Compound  Space group  System  experiment  Method  Remark  Calculated band gap [eV]
1T-hafnium(IV) sulfide  P3̄m1  (0001) biaxial strain, ε = +0.5%  unstrained HfS2 (1T, CdI2-type, P-3m1): band gap = 1.99 eV (300 K, optical absorption)  HSE06  -  1.6
GeSi5N8  Pm  +1% uniaxial strain along [010]  -  HSE06@PBE  -  5.3
trigonal ordered In₀.₅Ga₀.₅P  P3m1  +2% strain applied along the [0001] axis  unstrained In0.5Ga0.5P (alloy, F-43m): band gap = 1.9 eV (298 K, direct, random alloy (disordered Ga/In))  PBEsol  -  0.5
LaYTe₆  -  ultrathin sheet, in-plane ε_xx = ε_yy = +1.5%  -  PBE  -  0.0
tetragonal ScNi₂Si₂  I4/mmm  -  -  PBE  -  0.0
rhombohedral yttrium orthoscandate (YScO₃)  R3̄c  under an applied pressure of 4.5 GPa  YScO3 (phase not stated): band gap = 5.8 eV (film, co-sputtered on Ge)  optB88-vdW  -  3.8
orthorhombic zirconium(IV) silicate (ZrSiO₄)  Fmmm  fixed GeSiO₄ cell  unstrained ZrSiO4 (amorphous): band gap = 6.0 eV  PBE  -  3.7
trigonal niobium hemicarbide (Nb₂C)  P3̄m1  -  NbC0.5 (alloy, orthorhombic): band gap = 0 eV (a metal, no gap)  r2SCAN  -  0.0
cubic ordered Mg₀.₇₅Zn₀.₂₅O  Pm3̄m  -  -  HSE06  -  4.0
trigonal ordered Si₀.₅Ge₀.₅  P3m1  +3% biaxial strain in (0001), no Poisson relaxation  Si0.5Ge0.5 (alloy, amorphous): optical gap = 1.43 eV (film, hydrogenated a-Si,Ge:H, about 50 at.% Ge, magnetron sputtered, Tauc plot)  HSE06  -  0.6
PtNi3Si4  Pm  -1.5% biaxial strain in the (001) plane  -  PBEsol  -  0.0
monoclinic ordered NbSe₀.₂₅Te₁.₇₅  Pm  -  -  LDA  -  0.0
triclinic GeSnSi₄N₈  P1  -2.4% strain applied along the [100] axis  -  vdW-DF-C09  -  2.8
monoclinic InGa₂Al₃N₆  Cm  -  -  PBEsol  -  2.0
demicheleite-(Cl) (bismuth thiochloride)  -  +4.5% strain applied along the [001] axis  unstrained BiSCl (SbSI type, Pnma): band gap = 1.89 eV  HSE06@PBE  -  2.5
rhombohedral ordered Cs₀.₅K₀.₅F  R3̄m  fixed CsAgF₂ cell  -  mBJ  -  8.0
TiIr3O8  C2/m  +3.6% uniaxial strain along [010]  -  PBEsol  -  0.0
cubic vanadium(II) oxide (VO)  Pm3̄m  fixed NbO cell  -  WC  -  0.0
rhombohedral InGaScAlO₆  R3  +1.5% strain applied along the [0001] axis  -  PBE  -  2.8
orthorhombic lanthanum orthotantalate  -  -  -  r2SCAN  -  3.9
rutile hafnium(IV) oxide  -  -  HfO2 (phase not stated): band gap = 6.0 eV (gate oxide)  RPBE  -  4.2
cubic LuAl₃  Pm3̄m  fixed ScAl₃ cell  unstrained LuAl3 (Pm-3m): band gap = 0 eV (a metal, no gap)  PBEsol  -  0.0
hexagonal YTaTe₄  P6̄m2  under an applied pressure of 1.5 GPa  -  PBEsol  -  0.0
low-temperature lithium orthoarsenate  -  -  -  HSEsol  -  6.3
monoclinic ordered Ta₀.₅Nb₀.₅O₂  P2₁/c  (010) biaxial strain, ε = -1%  -  PBE  -  0.0
rhombohedral Zn₂Ga₃AlO₈  R3̄m  -  -  PBEsol  -  2.8
Nd2FeO4  I4/mmm  -  -  HSEsol  -  0.0
HgSO4  Pmn21  on the lattice of CdSO4  unstrained HgSO4 (Pmn21): band gap = 4.13 eV (298 K, UV-Vis-NIR transmittance)  HSE06@PBE  -  3.2
trigonal GeBi₂Sb₂Te₇  P3m1  (0001) biaxial strain, ε = +1.5%  -  HSE06@PBE  doubtful: the step to a band edge, which was taken from another method's bands, may not hold here  0.4
tetragonal CuZnO₂  P4̄m2  (001) biaxial strain, ε = +1%  -  PBE  -  0.0
rhombohedral GeGa₂Te₄  R3̄m  (0001) biaxial strain, ε = +1.6%  -  r2SCAN+rVV10  -  0.0
tetragonal Ag₂CuSn  I4̄m2  -  -  r2SCAN+D3(BJ)  -  0.0